DFT results

Li5Sr4Mg11P4 (space group P4/nmm)
functional: r2SCAN
computed band gap: 0.00 eV

CsLa2Te3 (space group P-3m1)
functional: BEEF-vdW
computed band gap: 0.00 eV

cesium metaarsenite (space group P2_1)
functional: HSE06
computed band gap: 4.52 eV

scandium(III) selenide (space group R-3m)
functional: HSE06
computed band gap: 2.13 eV
expt.: Sc2Se3 (Fddd): band gap = 2.13 eV

Ti3InH (space group Pm-3m)
functional: r2SCAN
computed band gap: 0.00 eV

Li2NiAt6 (space group P-31m)
functional: r2SCAN
computed band gap: 0.24 eV

ZnAs2O3Cl2 (space group Pnma)
functional: HSE06
computed band gap: 5.38 eV

lithium nickelate (space group P2_1/c)
functional: r2SCAN
computed band gap: 0.77 eV
expt.: LiNiO2 (R-3m): band gap = 0.4 eV (powder)

Ag3AuBr4 (space group P-42m)
functional: HSE06 with spin-orbit coupling
computed band gap: 1.54 eV

NaBiNb2O7 (space group P2_12_12_1)
functional: HSE06
computed band gap: 3.99 eV

hafnium trisulfide (space group P2_1/m)
functional: r2SCAN
computed band gap: 1.48 eV
expt.: band gap = 2.45 eV (monoclinic P2_1/m, single crystal, UV-VIS absorption)

Na2BaHg3As3 (space group P-62m)
functional: r2SCAN
computed band gap: 0.00 eV

HoZn3 (space group Pnma)
functional: r2SCAN
remark: 4f levels left out
computed band gap: 0.00 eV

tin(II) sulfide (space group P2_1/m)
functional: r2SCAN+rVV10
computed band gap: 0.41 eV
expt.: SnS (orthorhombic, distorted NaCl): band gap = 1.09 eV (300 K, direct)

thallium monotelluride (space group I4/mcm)
functional: r2SCAN+rVV10
computed band gap: 0.00 eV

ordered TaPtGa0.5Al0.5 (space group P-4m2)
functional: HSE06
computed band gap: 1.29 eV

Na2HgSiS4 (space group I-4)
functional: DD-r2SCANH with spin-orbit coupling
computed band gap: 4.02 eV

Li2GeI4 (space group Pnma)
functional: HSE06
computed band gap: 2.48 eV

CsZrBrCl6 (space group P-1)
functional: an optimally tuned hybrid with spin-orbit coupling
computed band gap: 4.76 eV

Sc2BeBC2 (space group Imm2)
functional: r2SCAN
computed band gap: 0.00 eV

Ge2Br (space group P-3m1)
functional: HSE06 with spin-orbit coupling
computed band gap: 0.75 eV

ordered MoTe0.5Se1.5 (space group P3m1)
functional: HSE06
computed band gap: 1.16 eV
expt.: MoTe0.5Se1.5 (alloy, P63/mmc): optical gap = 1.42 eV (1 layer, photoluminescence peak)

LiPaP2 (space group I4_1/amd)
functional: HSE06 with spin-orbit coupling
computed band gap: 0.68 eV

vanadia (space group Pmmn)
functional: PBE0
computed band gap: 4.49 eV
expt.: optical gap = 2.31 eV (powder, diffuse reflectance)

ordered Na2.5Li0.5Bi (space group R-3m)
functional: HSE06
computed band gap: 0.26 eV

cristobalite-like boron phosphate
functional: DD-r2SCANH
computed band gap: 12.11 eV

Rb2PtP2 (space group Cmcm)
functional: HSE06
computed band gap: 0.00 eV

BiScO2Br2 (space group Pmma)
functional: HSE06
computed band gap: 3.87 eV

calcium nitride hydride (space group R-3m)
functional: HSE06
computed band gap: 2.94 eV

infinite-layer SrCuO2
functional: r2SCAN
computed band gap: 0.10 eV
expt.: SrCuO2 (Cmcm): band gap = 1.42 eV (single crystal, 300 K, polarized absorption)

CsYO2 (space group R-3m)
functional: HSE06
computed band gap: 3.99 eV

Rb9Tl7V8O28 (space group P3m1)
functional: HSE06
computed band gap: 3.53 eV